Computed values

According to B3LYP, cubic ClNaO3 has an elastic constant C33 of 47.4 GPa, an elastic constant C44 of 12.7 GPa and an elastic constant C66 of 12.7 GPa. Experimentally, it has a C44 of 11.7 GPa (single crystal, 293 K, ultrasonic). At the vdW-DF-cx level, rock-salt SY [Fm-3m] shows a bulk modulus of 104 GPa. In experiments on SY (Fm-3m), the bulk modulus is 96.95 GPa. At the MS2 level, perovskite NdO3Sc shows an elastic constant C33 of 294 GPa, an elastic constant C44 of 88.4 GPa and an elastic constant C66 of 104 GPa. According to LC-ωPBE, orthorhombic BrSSb [Pnma] (geometry from r2SCAN plus rVV10 nonlocal correlation) has a calculated least direct gap of 7.02 eV. When it is measured, the optical gap is 2.22 eV (optical absorption). At the vdW-DF-cx level, Mo2N [I41/amd] shows a bulk modulus of 320 GPa. As measured, Mo2N (phase not stated) has a bulk modulus of 301 GPa. At the HSEsol level, spinel CdCr2S4 [Fd-3m] shows a volume of 18.8 Å³ per atom. Measurements on it find a volume of 19.05 Å³/atom (diffraction). At the revTPSS level, monoclinic CuHgO6Se2 [P2_1/c] (remark: in its own antiferromagnetic order) shows a net moment of 0.00 μB per atom. At the PBE level, kyawthuite (BiO4Sb) shows a highest phonon at Γ with LO-TO splitting of 712 cm⁻¹. At the PBE+D3 level, Heusler MnRu2Si [Fm-3m] shows an energy of formation of -0.51 eV per atom. At the r2SCAN+D4 level, tetragonal MoO5V [P4/n] shows a spin moment of V of 0.61 μB. Measurements on it find an ordered moment of 0.41 μB (for V, 2 K, neutron powder diffraction). At the r2SCAN+rVV10 level, α-ClCs [Pm-3m] shows a volume of 34.1 Å³ per atom. Experiment gives ClCs (Pm-3m) a volume of 35.04 Å³/atom (diffraction). According to PBE+D3, K2CuIn3Se6 [C2/c] has a volume of 28.9 Å³ per atom. When it is measured, the volume is 28.88 Å³/atom (293 K, diffraction). According to revPBE+D3, orthorhombic CdEuGeSe4 [Ama2] has a spin moment of Eu of 6.76 μB. According to r2SCAN+D4, hexagonal ClO12P3Pb5 [P6_3/m] has an energy of formation of -2.09 eV per atom. At the r2SCAN+rVV10 level, monoclinic K2O4W [C2/m] shows a calculated band gap of 5.22 eV. At the B3LYP level, CdCl2-type Cl2Co [R-3m] (remark: it relaxed far from the starting structure) shows an energy of formation of -1.21 eV per atom. Measurements on it find a formation enthalpy of -77.8 kcal/mol (298 K). At the r²SCAN level, spinel ZnCr2S4 [Fd-3m] shows a lattice constant a of 10.002 Å. Measurements on it find a = 9.94 Å (H1_1 (spinel type), diffraction). According to revPBE, chalcopyrite CuInTe2 has a bulk modulus of 38 GPa. When it is measured, the bulk modulus is 36 GPa (chalcopyrite). At the G0W0 from r2SCAN level, defect chalcopyrite Ga2HgSe4 (geometry from r2SCAN plus rVV10 nonlocal correlation) shows a calculated least direct gap of 2.18 eV. In the lab, it shows a smallest direct gap of 1.95 eV (thiogallate, 300 K, optical). At the revPBE+D3 level, Pd2In3 [P-3m1] shows a lattice constant a of 4.528 Å and a lattice constant c of 5.522 Å. When it is measured, a = 4.52, c = 5.49 Å (D5_13). According to r2SCAN0, monoclinic CrO4Sr [P2_1/c] has an energy of formation of -2.26 eV per atom. Experiment gives CrO4Sr (P21/c) a formation enthalpy of -1435 kJ/mol (monoclinic). At the r2SCANh level, tetragonal Ge2MnNa2Se6 [I4/mcm] shows a lattice constant a of 7.982 Å and a lattice constant c of 19.065 Å. Measurements on it find a = 7.772, c = 19.077 Å (153 K, diffraction). At the PBEsol level, KZn4(BO3)3 [P2/c] shows a lattice constant a of 6.931 Å, a lattice constant b of 4.994 Å, a lattice constant c of 12.533 Å and a cell angle β of 93.46 degrees. According to revTPSS, tetragonal CdMoO6Te [P-42_1m] has a lattice constant a of 5.297 Å and a lattice constant c of 9.101 Å. In experiments on CdMoO6Te (P-421m), a = 5.284, c = 9.059 Å (powder X-ray diffraction). According to LC-ωPBE, zircon-type O4VY (using the r²SCAN-relaxed structure) has a calculated least direct gap of 9.96 eV. When O4VY (I41/amd) is measured, the band gap is 3.8 eV (zircon, single crystal, optical absorption and reflectance). At the B3LYP level, Ni3(BO3)2 [Pnnm] shows an electronic permittivity of 3.72. According to r²SCAN, triclinic O7Ti4 [P-1] has an energy of formation of -3.26 eV per atom. As measured, it has a formation enthalpy of -3389.6 kJ/mol, or -3.1937 eV/atom (298 K). At the PBE0 level, tetragonal Br5CsPb2 shows a volume of 36.4 Å³ per atom. According to PBE, columbite-type CaNb2O6 has a volume of 13.0 Å³ per atom. When it is measured, the volume is 12.41 Å³/atom (diffraction). According to rVV10, monoclinic Cu2O5S [C2/m] has a volume of 12.3 Å³ per atom. Experiment gives it a volume of 11.94 Å³/atom (diffraction). According to HSEsol, rock-salt NZr [Fm-3m] has an isotropic shear modulus of 172 GPa, an isotropic Young's modulus of 430 GPa, an isotropic Poisson's ratio of 0.252, an elastic constant C11 of 615 GPa, an elastic constant C12 of 125 GPa and an elastic constant C13 of 125 GPa. Experimentally, NZr (Fm-3m) has a shear modulus of 159 GPa (NaCl type), a Young's modulus of 340 GPa (sound velocity), a Poisson's ratio of 0.25, a C11 of 471 GPa (rock salt) and a C12 of 88 GPa (rock salt). At the HSE06+D3 level, Pd(IO3)2 [Pbca] shows an energy of formation of -0.23 eV per atom.